compound; space group; case; theory; remark; result; lab value
B19 IrW; -; (100) plane strained biaxially by +0.75%; hybrid DFT (HSE06); -; "mean density of states in a window of roughly ±0.2 eV centred on EF 0.493 states/eV per atom; Fermi velocity averaged over the Fermi surface 6.372 10⁵ m/s; total energy per atom referenced to zero strain 3.685 meV per atom; mean biaxial stress (tension positive) 5.129 GPa"; -
monoclinic BiLi2Rb2Cs2Sb; Pm, no. 6; -; SevenNet-l3i5+D3(BJ) (machine-learned potential); doubtful: it relaxed to a cell whose proportions differ from the given one's by over 8%; "G_Hill 7.36 GPa; Young's modulus E in the Hill approximation 19.02 GPa; highest Gamma-point phonon wavenumber of the calculated cell 475.8 cm-1; mixing energy relative to CsRbLiSb and CsRbLiBi in the P21/m structure 1.398 meV per atom; Poisson's ratio νH in the Hill approximation 0.291; polycrystalline longitudinal elastic wave velocity vl 2.493 km/s"; -
GeO2; Ama2; -; DFT (r2SCAN); -; calculated minimum vertical band gap 4.471 eV; GeO2 (rutile, P42/mnm): band gap 4.68 eV (10 K, optical absorption)
tetragonal CoHf2; I4/mcm, no. 140; -; PBEsol+DMFT; -; "maximum PM-phase persistent d-shell moment 0.135 μ_B; largest instantaneous d-shell magnetic moment 1.433 μ_B; quasiparticle mass renormalisation 1.119"; -